Calculated properties

compound	space group	method	theoretical band gap [eV]	measured
NiCaP4O12	C2/c, no. 15	r²SCAN+U	4.9	-
InAlF6	P-31c	r²SCAN	6.1	-
KNa2TlCl4	P2/m	HSE	4.5	-
NaNiPu2S4	Cmcm	HSE	0.0	-
C6H14N8O4	P21/c	r²SCAN+rVV10	3.1	-
InPtHf	P-62c, no. 190	r²SCAN	0.0	-
NbLaO4	P2/c, no. 13	HSE	4.9	NbLaO4 (monoclinic fergusonite, C2/c): band gap = 4.35 eV (powder, UV-vis diffuse reflectance)
As2O3	C2, no. 5	r²SCAN+rVV10	3.7	As2O3 (monoclinic, P21/c): band gap = 4.0 eV
Ga2BaO4	Cmc2_1, no. 36	GW (G0W0@r²SCAN)	5.8	-
RbBeSnCl5	C2/c	HSE	3.6	-
K2Li2HfSe4	C2/m	HSE	1.9	-
V2Cu2O7	C2/m, no. 12	HSE	3.4	V2Cu2O7 (C2/c): band gap = 1.91 eV (optical absorption edge)